HISS gives Pb4Cd2Se5S (#12) a calculated energy band gap of 1.04 eV.

BEEF-vdW predicts that B3N2Sb (#156) has an average volume per atom of 10.4 Å³/atom.

r2SCAN+rVV10 gives ScGeSbSe4 (#160) a formation energy per atom of -0.82 eV/atom.

HSE gives SnHgTeSe (#8) a calculated minimum direct energy gap of 1.407 eV and a direction-averaged hole mass mh (harmonic mean) of 0.599 m0.

optB88-vdW predicts that RhPd2Sn (#123) (lattice fixed to that of RhNi2Sn) has an electronic density of states near the Fermi level (within about 0.2 eV) of 0.827 states/eV per atom and a mean Fermi speed of 3.209 10⁵ m/s.

SevenNet-l3i5 (machine-learned potential) gives In3Ga2P2Sb3 (#160) (ε = +1% along [0001], all other strain components zero) a lowest optical phonon frequency at Γ (imaginary shown as negative) of 26.28 1/cm.

GGA-PBEsol gives Pt2Al (#225) a bulk modulus B0 of 191 GPa.

PET-OMat-S (machine-learned potential) gives Mg3Zn2HgS6 (P3m1) a bulk modulus B0 of 58 GPa.

PET-OMAD-S (machine-learned potential) predicts that HgZn5S3Te3 (#156) has a lowest optical phonon frequency at Γ (imaginary shown as negative) of 18.30 1/cm.

GGA-PBEsol gives MgMo2S4 (#227) an electronic density of states near the Fermi level (within about 0.4 eV) of 0.983 states/eV per atom, a Hill shear modulus of 9.63 GPa, an aggregate Young's modulus Y (VRH) of 28.07 GPa, a second-order elastic constant C11 of 117.1 GPa, a second-order elastic constant C12 of 105.8 GPa and a second-order elastic constant C44 of 13.71 GPa.

BEEF-vdW gives TaPt6Sn (P4/mmm) an average volume per atom of 16.7 Å³/atom.

r²SCAN predicts that Mn3ZnS2Te2 (Pm) has a magnetic moment of 0.00 Bohr magnetons per atom.

rVV10 gives 2H-tungsten diselenide (under +4.5% shear between [11-20] and [0001]) a calculated energy band gap of 0.92 eV. As measured, WSe2 (P63/mmc) has a band gap of 1.2 eV (n-type).

GGA-PBEsol gives copper germanium telluride (#44) ((010) in-plane biaxial strain of -1%) an electronic density of states near the Fermi level (within about 0.2 eV) of 0.169 states/eV per atom, an E(ε) − E(0) of 1.730 meV atom⁻¹ and a mean biaxial stress (tension positive) of -1.091 GPa.

SevenNet-0 (machine-learned potential) gives Cd3HgS2Se2 (R3m) (remark: without LO-TO splitting) an ω_max(Γ) of 264 1/cm.

r²SCAN gives Y2AgAuTe (#187) (under 6 GPa) a lowest optical phonon frequency at Γ (imaginary shown as negative) of 44.99 1/cm.

BEEF-vdW predicts that HfTaCu (#123) has a formation energy per atom of 0.04 eV/atom.

r²SCAN predicts that ZnCd2Ge3As6 (#5) has an electronic density of states near the Fermi level (within about 0.4 eV) of 0.133 states/eV per atom, a maximum zone-centre phonon frequency ω_max of the modelled cell of 274.6 1/cm and an enthalpy of mixing ΔH_mix from the P-4m2 end members ZnGeAs2 and CdGeAs2 of 7.568 meV atom⁻¹.

mBEEF predicts that wurtzite BeO (P63mc) has an average volume per atom of 6.9 Å³/atom. When BeO (P63mc) is measured, the volume is 6.90 Å³/atom (diffraction).

r²SCAN gives VWN (#74) an electronic density of states near the Fermi level (within about 0.2 eV) of 0.430 states/eV per atom, a free-carrier plasma energy averaged over all directions of 3.566 eV and a direction-averaged ρλ of 15.89 10⁻¹⁶ Ω m².

r²SCAN predicts that Hf4PtRh (#123) has an average volume per atom of 18.9 Å³/atom.

GGA-PBEsol predicts that BaCaAu2Ag2 (#164) has a second-order elastic constant C33 of 67.29 GPa, a second-order elastic constant C44 of 18.94 GPa, a free-carrier plasma energy averaged over all directions of 4.187 eV, an unscreened plasma energy in the basal plane of 4.648 eV, a direction-averaged ρλ of 21.24 10⁻¹⁶ Ω m² and an in-plane ρ0 × λ (⊥ c) of 17.43 10⁻¹⁶ Ω m².

N12 predicts that KRb2Cu3As2 (#166) (remark: doubtful) has an electron effective mass m* of 0.46 m0.

r2SCAN+D3(BJ)-ATM predicts that Cu2InGaTe4 (I-42m) has a direction-averaged hole mass mh (harmonic mean) of 0.128 m0.

HSE gives In4GaP2Sb3 (#160) (lattice fixed to that of In4GaAs2Sb3) a calculated energy band gap of 0.00 eV.

PET-OMAD-S (machine-learned potential) gives CdScS2 (#166) a lowest optical phonon frequency at Γ (imaginary shown as negative) of 72.81 1/cm.

HSE predicts that Nb3Ag2 (#69) has a calculated energy band gap of 0.00 eV.

mBEEF gives Cs2K2Mg4SbAs3 (I4mm) (+0.75% biaxial strain in the (001) plane) a calculated energy band gap of 1.58 eV.

PBEsol+D3(BJ) predicts that wurtzite GaP (P63mc) (+3.6% biaxial strain in the (10-10) plane) has an average volume per atom of 21.0 Å³/atom. When unstrained GaP (F-43m) is measured, the volume is 20.24 Å³/atom (diffraction).

PET-OMat-S (machine-learned potential) predicts that RbBaAs (#194) has a formation energy per atom of -0.72 eV/atom.

r²SCAN predicts that In3Ga2P2As3 (#160) has a formation energy per atom of -0.38 eV/atom.

GGA-PBEsol gives ZrAg2 (I4/mmm) an electronic density of states near the Fermi level (within about 0.2 eV) of 0.547 states/eV per atom, a mean Fermi speed of 2.477 10⁵ m/s, a free-carrier plasma energy averaged over all directions of 2.263 eV, an unscreened plasma energy in the basal plane of 2.504 eV, a c-axis unscreened plasma energy of 1.680 eV and a direction-averaged ρλ of 30.89 10⁻¹⁶ Ω m².